{"formula": "Mg2SnSiN4", "sg": "I-4", "case": "(100) surface, 4.7 Å film", "xc": "PBE", "theoretical minimum direct energy gap [eV]": 0.853}
{"formula": "rock-salt ScN", "sg": "Fm-3m", "case": "(001) surface, 13.4 Å film", "xc": "PBEsol", "electron work function [eV]": 3.59}
{"formula": "InGaSe2", "sg": "P-3m1", "xc": "PBE+D3(BJ)", "formation energy per atom [eV/atom]": -0.49}
{"formula": "Ti3MoN2", "sg": "Imm2", "case": "(010) surface, 4.1 Å film", "xc": "PBEsol", "electron work function [eV]": 3.34}
{"formula": "InGaAsSb", "sg": "R3m", "xc": "LDA", "average volume per atom [Å3/atom]": 27.8}
{"formula": "antifluorite Mg2Ge", "case": "(111) slab, 7.3 Å thick film", "xc": "r2SCAN", "electron affinity χ [eV]": 2.41}
{"formula": "BiSbS3", "case": "Ti atom occupying a Bi lattice site in a sheet, 1 of 4 replaced", "xc": "LDA", "remark": "doubtful: the moment doesn't fit the electron count, so bands are partly filled on this k-mesh", "total spin magnetic moment of the cell [μ_B]": 0.778, "max. atomic spin moment ms [μ_B]": 0.509}
{"formula": "LaNiGa2", "sg": "Cmmm", "case": "(100) slab, 4.3 Å thick film", "xc": "r2SCAN", "remark": "doubtful: it includes the strain energy of another functional's geometry", "surface formation energy [J/m2]": 1.25}
{"formula": "YLuN2", "sg": "P4/mmm", "xc": "WC", "average volume per atom [Å3/atom]": 13.8}
{"formula": "alpha-quartz GeO2", "sg": "P3121", "case": "(0001) surface, 11.6 Å film", "xc": "r²SCAN+rVV10", "ionisation energy [eV]": 8.78}
{"formula": "SrMgHfTiO6", "sg": "Pmmm", "xc": "PBEsol", "formation energy per atom [eV/atom]": -3.01}
{"formula": "Hf4ZrC4N", "sg": "Imm2", "xc": "r2SCAN", "average volume per atom [Å3/atom]": 12.4}
{"formula": "NiZn", "case": "(110)-oriented film, ca. 8 Å thick", "xc": "BLYP", "electron work function [eV]": 3.83}
{"formula": "Al2CTe", "sg": "R3m", "case": "(11-20) slab, 3.6 Å thick film", "xc": "WC", "remark": "doubtful: it includes the strain energy of another functional's geometry", "surface formation energy [J/m2]": 0.61}
{"formula": "hcp Cd", "xc": "CHGNet 0.3.0 (machine-learned potential)", "remark": "doubtful: it relaxed to a cell whose proportions differ from the given one's by over 8%", "average volume per atom [Å3/atom]": 22.6, "experimental value": "volume 21.59 Å³/atom (diffraction)"}
{"formula": "InGaSSe", "case": "Mg atom occupying an In lattice site in a sheet, 1 of 9 replaced", "xc": "PBE", "remark": "doubtful", "electron affinity χ [eV]": 5.70}
{"formula": "Ba7Ga4As9", "sg": "Pmmn", "case": "neutral Ba interstitial, cell size N_atoms = 40", "xc": "AM05", "electronic density of states near the Fermi level (within about 0.4 eV) [states/eV per atom]": 0.141}
{"formula": "ThAgPO", "sg": "P4/nmm", "case": "(100) surface, 9.9 Å film", "xc": "r2SCAN", "ionisation energy [eV]": 3.21}
{"formula": "Pb2AlNbO6", "sg": "P4/mmm", "case": "neutral vacant O site (next to 2 Nb), cell size N_atoms = 40", "xc": "PBEsol", "remark": "doubtful: the moment doesn't fit the electron count, so bands are partly filled on this k-mesh", "total spin magnetic moment of the cell [μ_B]": 0.665, "max. atomic spin moment ms [μ_B]": 0.078}
{"formula": "InAs", "sg": "Pa-3", "case": "Sn atom occupying an In lattice site, 1 of 16 replaced", "xc": "r²SCAN+D3(BJ)+SOC", "remark": "doubtful: it includes the strain energy of another functional's geometry", "substitution energy E_sub [eV]": 0.85}
{"formula": "TiO2-II", "sg": "Pbcn", "case": "(100) surface, 4.5 Å film", "xc": "LDA", "electron affinity χ [eV]": 5.08, "experimental value": "TiO2 (phase not stated): electron affinity 4.1 eV (from conduction band minimum versus vacuum)"}
{"formula": "CdHgSTe", "sg": "Cm", "xc": "Stillinger-Weber (force field)", "average volume per atom [Å3/atom]": 29.1}
{"formula": "LaRhGe3", "sg": "I4mm", "case": "(100) slab, 4.4 Å thick film", "xc": "vdW-DF-C09", "electron work function [eV]": 4.08}
{"formula": "W2Ag", "sg": "P-3m1", "case": "(11-20) slab, 6.9 Å thick film", "xc": "r2SCAN", "remark": "doubtful: it includes the strain energy of another functional's geometry", "surface formation energy [J/m2]": 2.43}